Compound & Space group & System & Functional & Remark & Volume per atom [A^3/atom] & experimental value \\
\hline
monoclinic Ti$_{3}$HfSi$_{4}$ & P2$_{1}$/m, #11 & under uniaxial strain of -2.25% in the [100] direction & r²SCAN & - & 15.2 & - \\
SiGe7 & Amm2 & - & rev-vdW-DF2 & - & 23.4 & - \\
orthorhombic Ga$_{4}$MgBa & Pmmm, #47 & - & MACE-MPA-0 (machine-learned potential) & - & 25.0 & - \\
rhombohedral Al$_{2}$YLaSe$_{6}$ & R32, #155 & - & SevenNet-l3i5 (machine-learned potential) & - & 23.9 & - \\
rhombohedral Bi$_{5}$Sb$_{3}$ & R3m, #160 & under uniaxial strain of +0.8% in the [11$\bar{2}$0] direction & PET-OMAD-S (machine-learned potential) & - & 32.9 & - \\
hexagonal GaInSeTe & P$\bar{6}$m2, #187 & ε$_{biax}$ = +1% in the (0001) plane & PBE+D3(BJ) & - & 30.0 & - \\
epsilon-gallium telluride & - & - & LDA & - & 28.6 & GaTe (C2/m): volume 29.94 Å³/atom (diffraction) \\
Cu2Ge2Se3Te & Pm & - & rev-vdW-DF2 & - & 20.4 & - \\
tetragonal ZrHfSi$_{2}$O$_{8}$ & I$\bar{4}$m2, #119 & ε$_{biax}$ = +3% in the (001) plane & LDA & - & 11.0 & - \\
tetragonal CuNb & P4/nmm, #129 & - & GGA-PBE & - & 15.5 & - \\
orthorhombic MoSnO$_{5}$ & Amm2, #38 & - & SevenNet-l3i5 (machine-learned potential) & - & 14.5 & - \\
Co2PtPd & Pmmm & - & GGA-PBEsol & - & 12.8 & - \\
hexagonal MoSSe & P$\bar{6}$m2, #187 & ε$_{biax}$ = -1.5% in the (0001) plane & LDA & - & 17.8 & - \\
hexagonal Ga$_{3}$ScN$_{4}$ & P$\bar{6}$m2, #187 & P = 6 GPa & GFN1-xTB (tight binding) & doubtful: it relaxed to a cell whose proportions differ from the given one's by over 8% & 11.1 & - \\
monoclinic VTaTiSi$_{6}$ & P2, #3 & ε$_{biax}$ = -1% in the (100) plane & PET-MAD-S 1.6 (machine-learned potential) & - & 13.3 & - \\
tetragonal ZnSnS$_{2}$ & P4/mmm, #123 & - & GGA-PBE & - & 19.1 & - \\
rhombohedral Ni$_{2}$CoRuSi$_{8}$ & R$\bar{3}$m, #166 & ε$_{biax}$ = +3.6% in the (11$\bar{2}$0) plane & MACE-MPA-0 (machine-learned potential) & - & 14.0 & - \\
Sn3GeSe4 & Pm & +0.5% biaxial strain in the (001) plane & rev-vdW-DF2 & - & 26.5 & - \\
trigonal TaBiCs$_{4}$F$_{12}$ & P$\bar{3}$m1, #164 & - & SevenNet-0+D3(BJ) (machine-learned potential) & - & 22.5 & - \\
tetragonal TaBa$_{2}$ScO$_{6}$ & P4/mmm, #123 & P4/mmm-ordered, unlike-pair fraction 67% & r²SCAN & - & 14.1 & - \\
trigonal Al$_{3}$P$_{2}$As & P3m1, #156 & under uniaxial strain of +1% in the [0001] direction & GGA-PBE & - & 21.9 & - \\
CoSnSb2 & R3m & - & GGA-PBEsol & - & 27.2 & - \\
tetragonal FeMnMo$_{4}$B$_{4}$ & P4/m, #83 & - & SevenNet-0 (machine-learned potential) & - & 10.5 & - \\
beta-lithium phosphate & - & - & MACE-MPA-0 (machine-learned potential) & - & 10.2 & volume 9.72 Å³/atom (diffraction) \\
cubic SnPb & F$\bar{4}$3m, #216 & - & MS2 & - & 37.8 & - \\
Pb4CGe3 & Amm2 & - & GGA-PBE & - & 30.1 & - \\
hexagonal indium monotelluride & P6$_{3}$/mmc, #194 & ε$_{biax}$ = -1.2% in the (0001) plane & PET-MAD-S 1.6+D3(BJ) (machine-learned potential) & - & 34.8 & unstrained InTe (Fm-3m): volume 29.22 Å³/atom (diffraction) \\
monoclinic SnPb$_{4}$Te$_{5}$ & C2/m, #12 & ε$_{biax}$ = -0.5% in the (100) plane & GFN1-xTB (tight binding) & - & 28.9 & - \\
orthorhombic NiIrGeSi & Pmc2$_{1}$, #26 & - & MACE-MPA-0 (machine-learned potential) & - & 14.1 & - \\
Fe2SeTe & Pmmn & -2.4% uniaxial strain along [001] & SevenNet-0 (machine-learned potential) & doubtful: it relaxed to a cell whose proportions differ from the given one's by over 8% & 16.7 & - \\
ZnGeN2 & P-6m2 & at 0.5 GPa & PBE+D3(BJ) & - & 12.6 & ZnGeN2 (Pna21) at ambient pressure: volume 11.40 Å³/atom (diffraction) \\
Zn4S3Se & P3m1 & - & r²SCAN+D4 & - & 20.1 & - \\